{"compound": "C32H26O6", "space_group": "P-1", "method": "HSE06", "theoretical least direct gap [eV]": 3.01, "theoretical band gap with spin-orbit coupling [eV]": 2.99}
{"compound": "NaCaBiO3", "space_group": "No. 15", "method": "HSE06", "theoretical least direct gap [eV]": 3.08, "theoretical band gap with spin-orbit coupling [eV]": 2.33, "theoretical least direct gap with spin-orbit coupling [eV]": 2.33}
{"compound": "Ba5Nd8Mn4O21", "space_group": "I4/m", "method": "HSE06", "remark": "4f levels left out", "theoretical least direct gap [eV]": 3.08}
{"compound": "zirconium titanate (ZrTiO4)", "space_group": "No. 14", "method": "HSE06", "theoretical least direct gap [eV]": 3.71, "theoretical band gap with spin-orbit coupling [eV]": 3.71, "experimental value": "ZrTiO4 (alloy, Pbcn): band gap = 3.65 eV (diffuse reflectance at room temperature)"}
{"compound": "NiSO3·6H2O", "space_group": "R3", "method": "r2SCAN+U+rVV10", "theoretical least direct gap [eV]": 4.48}
{"compound": "RbP11", "space_group": "No. 11", "method": "r2SCAN+rVV10", "theoretical least direct gap [eV]": 0.71}
{"compound": "La4MgTe7", "space_group": "Cm", "method": "HSE06", "theoretical least direct gap [eV]": 1.27, "theoretical band gap with spin-orbit coupling [eV]": 0.68, "theoretical least direct gap with spin-orbit coupling [eV]": 1.17}
{"compound": "Li2Ti2Pt2GaAl", "space_group": "No. 115", "method": "HSE06", "theoretical least direct gap [eV]": 1.91, "theoretical band gap with spin-orbit coupling [eV]": 1.64, "theoretical least direct gap with spin-orbit coupling [eV]": 1.83}